compound & symmetry & system & experiment & theory & remark & result \\
\hline
Bi$_2$Si$_3$O$_9$ & P6$_3$/m & point defect Sr$_\text{Bi}$, 1/4 substitution & - & AM05 & - & net spin magnetic moment per cell 0.999 Bohr magnetons; highest spin moment of any atom 0.166 Bohr magnetons \\
Ti$_4$Zr$_3$HfN$_8$ & R3m & - & - & hybrid DFT (HSE06) & - & enthalpy of formation -1.78 eV/atom \\
SO3 & P21/c & Pd substituting for S, 1 in 8 & - & DD-r²SCANH & doubtful & calculated widest DOS gap near the Fermi level E$_F$ 4.453 eV \\
ScKSe$_2$ & R3m & (11-20) surface plane, slab thickness = 17.7 Å & - & optB88-vdW & - & calculated bandgap energy 1.46 eV \\
α-cristobalite GeO$_2$ & - & - & GeO2 (P42/mnm): volume = 9.22 Å³/atom (diffraction) & DFT-PBEsol & - & average volume per atom 14.9 A^3/atom \\
CuMg$_4$O$_5$ & I4/mmm & (110) surface plane, slab thickness = 8.4 Å & - & DFT-PBEsol & - & total magnetic moment per atom 0.06 Bohr magnetons per atom \\
AlCu$_3$Pt$_4$ & C2/m & (100) surface plane, slab thickness = 3.9 Å & - & hybrid DFT (HSE06) & - & DOS near E$_F$ (about ±0.2 eV) 0.221 states/eV per atom \\
Zn$_3$Ti$_2$Hf & P4/mmm & - & - & HSE12 & - & calculated bandgap energy 0.00 eV \\
BaPdGe3 & - & (100) film, about 9 Å thick, with Ni for the outermost Pd & - & hybrid DFT (HSE06) & - & calculated bandgap energy 0.00 eV \\
HgZn4STe4 & Imm2 & - & - & DFT (r2SCAN) & - & conduction-band effective mass 0.10 m_e \\
CuMoTiHf & P4mm & (110) surface plane, slab thickness = 6.9 Å & - & DFT-PBEsol & - & E$_{surf}$ 2.19 J m⁻² \\
RhSbO4 & P21/c & (010) surface, 4.6 Å film & - & r²SCAN+rVV10 & - & ionization energy 7.53 eV \\
NbVO5 & P4/nmm & (100) surface, 10.2 Å film & - & hybrid DFT (HSE06) & - & calculated bandgap energy 3.33 eV \\
PtCa$_2$As$_2$ & - & slab cut parallel to the (001) plane, roughly 10 angstroms thick, using the ordered phase's crystallographic axes, outermost arsenic atoms replaced by antimony & - & hybrid DFT (HSE06) & - & calculated bandgap energy 0.00 eV \\
Pd$_3$Y$_2$Mg & P4/mmm & - & - & DFT-PBEsol & - & c$_{33}$ 153.1 GPa; c$_{44}$ 38.50 GPa; Poisson's ratio from the Hill-averaged bulk and shear moduli 0.337; longitudinal wave velocity of the polycrystalline aggregate 4.436 km/s; speed of sound (shear waves, polycrystal) 2.198 km/s; θ$_D$ from elastic constants 274.7 K \\
Sr3SSe2 & Immm & - & - & MACE-MPA-0+D3(BJ) (machine-learned potential) & - & minimum optical phonon frequency ω$_{min}$ at the Γ point (imaginary modes negative) 84.69 cm^-1 \\
Pt3Al & Pm-3m & Mn substituting for Pt, 1 in 24 & - & SevenNet-0 (machine-learned potential) & - & substitution energy -0.01 eV \\
Ga$_2$ZrMg & P4/mmm & neutral point defect Mg$_\text{Ga}$, supercell size: 32 atoms & - & MGGAC & - & DOS near E$_F$ (about ±0.4 eV) 0.279 states/eV per atom \\
BaPdAgZn & R3m & (11-20) surface, 9.0 Å film & - & rev-vdW-DF2 & doubtful & DOS near E$_F$ (about ±0.2 eV) 0.406 states/eV per atom \\
NdTe & - & slab cut parallel to the (001) plane, ca. 10 Å thick, outermost neodymium exchanged for yttrium & - & DFT-PBEsol & - & electron work function 3.08 eV \\
Li3Al2GaO6 & Cm & - & - & MS-PBEl & - & enthalpy of formation -2.25 eV/atom \\
Ga$_3$Zn$_3$V & R-3m & neutral point defect Zn$_\text{V}$, supercell size: 28 atoms & - & HISS & - & DOS near E$_F$ (about ±0.4 eV) 0.209 states/eV per atom \\
MgSnCoF6 & P312 & (11-20) surface, 10.6 Å film & - & hybrid DFT (HSE06) & - & E$_{vac}$ − E$_{CBM}$ 2.29 eV \\
In$_3$P$_2$As & C2 & (100) surface plane, slab thickness = 6.3 Å & - & hybrid DFT (HSE06) & - & ionization energy 5.54 eV \\
Al$_2$GaCu$_9$ & P4/mmm & point defect Cd$_\text{Al}$, 1/8 substitution & - & r²SCAN+SOC & - & DOS near E$_F$ (about ±0.4 eV) 0.277 states/eV per atom \\
YMg$_4$Ca$_5$ & P4/mmm & (101) surface plane, slab thickness = 11.4 Å & - & DFT (r2SCAN) & - & mean nearest-neighbor separation 3.434 angstrom; distance between the top and bottom atomic planes of the slab 10.50 angstrom; min. internuclear distance 3.302 angstrom \\
Ir$_3$S$_8$ & R-3 & point defect Cl$_\text{S}$ (4-fold site), 1/24 substitution & - & DFT-PBEsol & - & DOS near E$_F$ (about ±0.4 eV) 0.242 states/eV per atom \\
cubic BaSi$_2$ & - & point defect Tl$_\text{Si}$, 1/32 substitution & - & DFT-PBEsol & doubtful & substitution energy 0.87 eV \\
SnPb$_2$STe$_2$ & P3m1 & (11-20) surface plane, slab thickness = 11.0 Å & - & DFT-PBEsol & - & E$_{surf}$ 0.39 J m⁻² \\
AlCu$_2$AuS$_4$ & I-42m & point defect Zn$_\text{Al}$, 1/4 substitution & - & hybrid DFT (HSE06) & - & DOS near E$_F$ (about ±0.4 eV) 0.477 states/eV per atom \\
MgSc2B6 & P6/mmm & - & - & r²SCAN+SOC & - & enthalpy of formation -0.67 eV/atom \\
NbTiHf$_2$N$_4$ & R3m & (11-20) surface plane, slab thickness = 4.7 Å & - & r²SCAN+D3(BJ) & - & DOS near E$_F$ (about ±0.2 eV) 0.415 states/eV per atom \\